Calculated properties

Task: estimate the PBE result for Cd2GeLi4O8Si in C2.
Answer: cell volume per atom 12.5 A^3/atom

Task: estimate the r²SCAN result for BaPtZnGa in R3m.
Answer: cell volume per atom 24.5 A^3/atom

Task: estimate the PBEsol result for AlGa2InN8Sc4 in P2/m.
Answer: cell volume per atom 10.7 A^3/atom

Task: estimate the PBE result for Pb3SnTe4 in Pm-3m.
Answer: cell volume per atom 34.8 A^3/atom

Q: What does PBE give for InLaPt in P-62m?
A: The cell volume per atom is 24.3 A^3/atom.

Measurements on Si2Ti (Fddd) find a volume of 14.14 Å³/atom (diffraction).
Task: estimate the PET-MAD-S 1.6 (machine-learned potential) result for C54 Si2Ti in Fddd.
Answer: cell volume per atom 13.9 A^3/atom

Q: What does MACE-MPA-0+D3(BJ) (machine-learned potential) give for BiNa2NbO6 in Fm-3m?
A: The cell volume per atom is 13.6 A^3/atom.

Measurements on InGaO3 (P63/mmc) find a volume of 11.42 Å³/atom (diffraction).
Task: estimate the SevenNet-0 (machine-learned potential) result for monoclinic InGaO3 in C2/m.
Answer: cell volume per atom 12.8 A^3/atom